Computed values

crystal  symmetry  theory  remark  result  experiment
CsAs2S4  P-1  HSE06  -  computed lowest direct bandgap 2.78 eV; computed electronic band gap Eg with SOC included 2.56 eV  -
K2Fe(PO4)2  P-3  HSE06  -  computed lowest direct bandgap 0.50 eV  -
CaBrCl  P3m1  HSE06  -  computed lowest direct bandgap 6.31 eV; computed electronic band gap Eg with SOC included 6.13 eV  -
LiNbO3  R3m  HSE06  -  computed lowest direct bandgap 5.24 eV; computed electronic band gap Eg with SOC included 4.19 eV  LiNbO3 (R3c): smallest direct gap = 4.0 eV (single crystal, 298 K, direct transition); LiNbO3 (trigonal, R3c): band gap = 4.2 eV (single crystal)
LiHgInBr4  C2/m  r2SCAN+rVV10  -  computed lowest direct bandgap 2.14 eV; computed electronic band gap Eg with SOC included 2.14 eV  -
Rb5Au2OCl  Immm  HSE06  -  computed lowest direct bandgap 1.88 eV; computed electronic band gap Eg with SOC included 1.83 eV; computed smallest same-k valence-to-conduction gap with SOC 1.83 eV  -
Hf-Ru-Ir-Ga compound HfRuIrGa  F-43m  HSE06  -  computed lowest direct bandgap 0.19 eV; computed electronic band gap Eg with SOC included 0.07 eV; computed smallest same-k valence-to-conduction gap with SOC 0.13 eV  -
C8H14S4  P-1  r2SCAN+rVV10  -  computed lowest direct bandgap 3.80 eV  -
weberite-type La3NbO7  Pnma  HSE06  -  computed lowest direct bandgap 4.48 eV; computed electronic band gap Eg with SOC included 4.47 eV  La3NbO7 (phase not stated): band gap = 3.9 eV (powder)
KAg2SbS4  I-42m  HSE06  -  computed lowest direct bandgap 2.07 eV; computed electronic band gap Eg with SOC included 1.27 eV; computed smallest same-k valence-to-conduction gap with SOC 2.08 eV  -
cesium lanthanum yttrium selenide Cs3LaY2Se6  C2/m  HSE06  -  computed lowest direct bandgap 3.08 eV; computed electronic band gap Eg with SOC included 2.58 eV; computed smallest same-k valence-to-conduction gap with SOC 3.04 eV  -
lithium silver indium chloride Li2AgInCl6  R3  HSE06  -  computed lowest direct bandgap 3.74 eV; computed electronic band gap Eg with SOC included 3.67 eV  -
cesium gallium hydride CsGaH3  P-1  r2SCAN  -  computed lowest direct bandgap 3.79 eV  -
PrBiCu2O2S2  P4mm  HSE06  4f levels left out  computed lowest direct bandgap 1.56 eV  -
ordered MoSe1.5S0.5  P3m1  GW (G₀W₀@r2SCAN)  -  computed lowest direct bandgap 1.44 eV; Z_VBM 0.74; Z factor at the conduction band edge 0.73; computed electronic band gap Eg with SOC included 1.16 eV; computed smallest same-k valence-to-conduction gap with SOC 1.34 eV  -
RaGdAgTe3  Cmcm  HSE06  -  computed lowest direct bandgap 1.72 eV; computed electronic band gap Eg with SOC included 1.16 eV  -
C16H6O8Pb2  C2/m  HSE06  -  computed lowest direct bandgap 3.25 eV; computed electronic band gap Eg with SOC included 3.23 eV; computed smallest same-k valence-to-conduction gap with SOC 3.23 eV  -
lanthanum zinc phosphide LaZn3P3  P6_3/m  HSE06  -  computed lowest direct bandgap 1.48 eV; computed electronic band gap Eg with SOC included 1.08 eV  LaZn3P3 (hexagonal ScAl3C3-type, P63/mmc): band gap = 0.4 eV (powder, UV-Vis diffuse reflectance)
ZnAl2Te3Se  P1  HSE06  -  computed lowest direct bandgap 2.54 eV; computed electronic band gap Eg with SOC included 2.23 eV; computed smallest same-k valence-to-conduction gap with SOC 2.32 eV  -
K3Ac3NpO8  R-3m  HSE06  -  computed lowest direct bandgap 2.91 eV  -
K3SbBr6  P2_1/c  HSE06  -  computed lowest direct bandgap 3.87 eV; computed electronic band gap Eg with SOC included 3.57 eV; computed smallest same-k valence-to-conduction gap with SOC 3.65 eV  -
CdAsO2F  P2_1/m  r2SCAN  -  computed lowest direct bandgap 2.72 eV  -
C16H14BrNO2S2  P-1  HSE06  -  computed lowest direct bandgap 2.94 eV; computed electronic band gap Eg with SOC included 2.87 eV  -
NaH3F4  R-3c  HSE06  -  computed lowest direct bandgap 9.61 eV; computed electronic band gap Eg with SOC included 9.61 eV  -